Simulation summary

When ZrPd4Pt4 (Cm) is calculated with HSE06, the density of states within about 0.4 eV of the Fermi level is 0.652 states/eV per atom and the energy of mixing from ZrPt8 and ZrPd8 in the I4/mmm structure is -10.83 meV/atom.

When ordered Sr0.5Ba0.5F2 (R-3m) is calculated with PET-MAD-S 1.6 (machine-learned potential), the volume is 18.0 Å³/atom.

When ordered MgS0.2Se0.8 (Immm) is calculated with WC, the calculated smallest direct gap is 1.818 eV.

When Ba3SrCo2Pd2N2 (Fmmm) is calculated with LDA, the density of states within about 0.4 eV of the Fermi level is 0.503 states/eV per atom.

We ran PBEsol on Hf2RuSi2 (Immm) and found that its bulk modulus is 191 GPa.

We ran r²SCAN on stannite-type Cu2HgSnTe4 and found that its formation energy is -0.19 eV/atom.

We ran HSE06 on elpasolite cesium lithium yttrium bromide and found that its calculated band gap is 5.37 eV. In the lab, it shows a band gap of 5.7 eV.

When BiAsO4 (I41/a) is calculated with PBEsol, the lowest optical phonon at the zone centre (negative if imaginary) is 81.14 cm⁻¹.

We ran HSE06 on AlGaTe3 (Cc) (-1% biaxial strain parallel to (100)) and found that its calculated band gap is 1.21 eV.

When ordered ZnSe0.5Te0.5 (P-4m2) (+1.5% uniaxial deformation along [001]) is calculated with Stillinger-Weber (force field), the volume is 25.8 Å³/atom.

We ran PBEsol on LaGaOTe2 (Pca2_1) (with the lattice vectors of LaGaOSe2) and found that its calculated band gap is 0.00 eV.

We ran PBEsol on alpha-zinc pyrovanadate (C2/c) (-0.5% uniaxial deformation along [001]) and found that its volume is 13.2 Å³/atom. Experiment gives unstrained Zn2V2O7 (C2/m) a volume of 12.71 Å³/atom (diffraction).

We ran HSE06 on Na2CuAs (Cmcm) and found that its lowest optical phonon at the zone centre (negative if imaginary) is 93.34 cm⁻¹.

We ran HSE06 on Hf2Mn3Fe (R-3m) (remark: doubtful) and found that its shear modulus (Hill average) is 75.36 GPa, its Young's modulus (Hill average) is 181.7 GPa, its elastic constant C11 is 214.0 GPa, its elastic constant C12 is 63.79 GPa, its elastic constant C13 is 37.90 GPa and its elastic constant C33 is 218.7 GPa.

When AcAg2BS4 (I222) is calculated with PET-OMat-S (machine-learned potential), the bulk modulus is 68 GPa.

When TiSi3C4 (Amm2) is calculated with PBEsol, the shear modulus (Hill average) is 113.4 GPa, the Young's modulus (Hill average) is 286.9 GPa, the Poisson's ratio (Hill average) is 0.265, the longitudinal speed of sound in a polycrystal is 10.20 km/s and the transverse speed of sound in a polycrystal is 5.767 km/s.

When HgTe (F-43m) (-3% biaxial strain in the (001) plane) is calculated with r²SCAN, the energy relative to the unstrained cell is 7.771 meV/atom and the mean in-plane stress, positive in tension is -1.208 GPa.

We ran MACE-MPA-0 (machine-learned potential) on Sc4Ag4AlGa3 (Imm2) (remark: doubtful: the cell and its end members may not have kept one structure) and found that its energy of mixing from ScAgGa and ScAgAl in the P-6m2 structure is -0.274 meV/atom.

When Y2SiSe (R-3m) is calculated with PET-OMAD-S (machine-learned potential), the shear modulus (Hill average) is 43.97 GPa, the Young's modulus (Hill average) is 108.5 GPa, the elastic constant C11 is 119.5 GPa, the elastic constant C12 is 34.92 GPa, the elastic constant C13 is 47.32 GPa and the elastic constant C33 is 112.6 GPa.

We ran HSE06 on Nb2MnRu (Fm-3m) and found that its lowest optical phonon at the zone centre (negative if imaginary) is 188.8 cm⁻¹.

When FeGaSi (F-43m) (with the lattice vectors of FeGaGe) is calculated with rSCAN, the calculated band gap is 0.00 eV.

When K4CdAs2 (R-3m) is calculated with r²SCAN, the volume is 38.4 Å³/atom. In the lab, it shows a volume of 38.42 Å³/atom (diffraction).

We ran r²SCAN on MgHfPtZn (F-43m) (-1.5% biaxial strain parallel to (001)) and found that its density of states within about 0.2 eV of the Fermi level is 0.412 states/eV per atom, its mean Fermi velocity is 4.469 10⁵ m/s, its energy relative to the unstrained cell is 2.182 meV/atom and its mean in-plane stress, positive in tension is -1.543 GPa.

When Mn2FeIn (F-43m) is calculated with PBEsol+DMFT (remark: not the ground state), the calculated band gap is 0.00 eV.

We ran r²SCAN on In3AlSb3As (Cm) (-1% uniaxial deformation along [100]) and found that its energy relative to the unstrained cell is 0.700 meV/atom and its uniaxial stress, positive in tension is -0.711 GPa.

We ran evGW0@PBEsol on TlInCl3 (R3) and found that its calculated band gap is 3.52 eV.

We ran r²SCAN on RaSe2 (C2/c) (with the lattice vectors of RaS2) (remark: doubtful) and found that its mean electronic relative permittivity is 7.327 and its long-wavelength refractive index (mean over directions) is 2.707.

We ran MS1 on Al6P2AsSb3 (P3m1) and found that its formation energy is -0.39 eV/atom.

When AlBP2 (R3m) is calculated with PBEsol, the lowest optical phonon at the zone centre (negative if imaginary) is 129.5 cm⁻¹, the mean lattice thermal conductivity at 300 K is 61.63 W/(m K), the lattice thermal conductivity across the c axis at 300 K is 62.57 W/(m K), the lattice thermal conductivity along the c axis at 300 K is 59.74 W/(m K) and the mean lattice thermal conductivity at 300 K with a single isotope of each element is 62.49 W/(m K).

When BaSr2CaSe2S2 (P2/m) is calculated with PBEsol, the static dielectric constant is 15.5.

When ordered W0.8Mo0.2C (Amm2) is calculated with HSE06, the calculated band gap is 0.00 eV.

We ran r²SCAN on zincblende magnesium telluride and found that its mean electronic relative permittivity is 4.959, its long-wavelength refractive index (mean over directions) is 2.227 and its birefringence (extraordinary less ordinary index) is 0.000.